PET-OMAD-S (machine-learned potential) gives orthorhombic CdCa3O4 (Cmmm, #65) (uniaxial strain ∥ [100]: -1%) a cell volume per atom of 13.3 Å3/atom. PBEsol gives trigonal Cd2AsBr (P3m1, #156) a cell volume per atom of 30.5 Å3/atom. PET-OMat-S (machine-learned potential) predicts that rock-salt TiN (Fm-3m) (+1.5% uniaxial strain along [001]) has a cell volume per atom of 9.7 Å3/atom. When unstrained TiN (Fm-3m) is measured, the volume is 9.49 Å³/atom (diffraction). r²SCAN predicts that Na3NbO8 (I-42m) has a cell volume per atom of 12.2 Å3/atom. PET-OMat-S (machine-learned potential) predicts that monoclinic ordered Sn0.5Ge0.5 (P2/c, #13) has a cell volume per atom of 23.9 Å3/atom. r²SCAN gives CoAgAl2 (P4/mmm) a cell volume per atom of 13.8 Å3/atom. MACE-MPA-0 (machine-learned potential) predicts that monoclinic AlGa5P5As (Cm, #8) (under an applied pressure of 1.5 GPa) has a cell volume per atom of 20.8 Å3/atom. MACE-MPA-0 (machine-learned potential) predicts that orthorhombic Zr2PbBaO6 (Pmm2, #25) has a cell volume per atom of 15.3 Å3/atom. MACE-MPA-0 (machine-learned potential) gives monoclinic MoVZrSi6 (P2, #3) a cell volume per atom of 14.2 Å3/atom. PBE+D3 predicts that tetragonal AlGa2As2Sb (I-4m2, #119) has a cell volume per atom of 25.3 Å3/atom. PBEsol predicts that tetragonal NbSnPb2O6 (P4/mmm, #123) has a cell volume per atom of 13.6 Å3/atom. MACE-MPA-0 (machine-learned potential) gives rock-salt barium telluride (Fm-3m, #225) (uniaxial strain ∥ [001]: +3.6%) a cell volume per atom of 45.6 Å3/atom. In the lab, unstrained BaTe (Fm-3m) shows a volume of 42.62 Å³/atom (diffraction). PBEsol predicts that AlH3 (Pnnm) (-3% biaxial strain in the (010) plane) has a cell volume per atom of 9.1 Å3/atom. Experimentally, unstrained AlH3 (Pnnm) has a volume of 9.52 Å³/atom (293 K, diffraction). PET-MAD-S 1.6 (machine-learned potential) gives monoclinic VZrSiGe (Pm, #6) a cell volume per atom of 16.0 Å3/atom. PBEsol predicts that cubic ReO3 (Pm-3m) (+1% uniaxial strain along [001]) has a cell volume per atom of 13.5 Å3/atom. Measurements on unstrained ReO3 (Pm-3m) find a volume of 13.02 Å³/atom (diffraction). LDA predicts that C (Fd-3m) has a cell volume per atom of 5.6 Å3/atom. In the lab, it shows a volume of 5.67 Å³/atom (313 K, diffraction). PET-MAD-S 1.6 (machine-learned potential) gives rhombohedral PtRu (R-3m, #166) ((0001) biaxial strain, ε = -0.5%) a cell volume per atom of 14.2 Å3/atom. PBEsol gives monoclinic CdPbS2O6 (Pm, #6) a cell volume per atom of 13.5 Å3/atom. SevenNet-0 (machine-learned potential) predicts that tetragonal CuCoTi2 (P4/mmm, #123) ((100) biaxial strain, ε = +1%) has a cell volume per atom of 13.7 Å3/atom. rSCAN gives fluorite-type cobalt disilicide a cell volume per atom of 12.6 Å3/atom. Measurements on it find a volume of 12.87 Å³/atom (diffraction). LAK predicts that Pb (Fm-3m) has a cell volume per atom of 35.2 Å3/atom. When it is measured, the volume is 30.32 Å³/atom (diffraction). MACE-MPA-0 (machine-learned potential) predicts that triclinic ordered Ta0.25Nb0.75P (P1, #1) (P1 ordered phase, 50% dissimilar pairs) has a cell volume per atom of 15.5 Å3/atom. MACE-MPA-0+D3(BJ) (machine-learned potential) predicts that rhombohedral InB2P3 (R3, #146) ((11-20) biaxial strain, ε = +1%) has a cell volume per atom of 15.6 Å3/atom. r²SCAN gives orthorhombic PbZrSrBaO6 (Pmm2, #25) a cell volume per atom of 15.0 Å3/atom.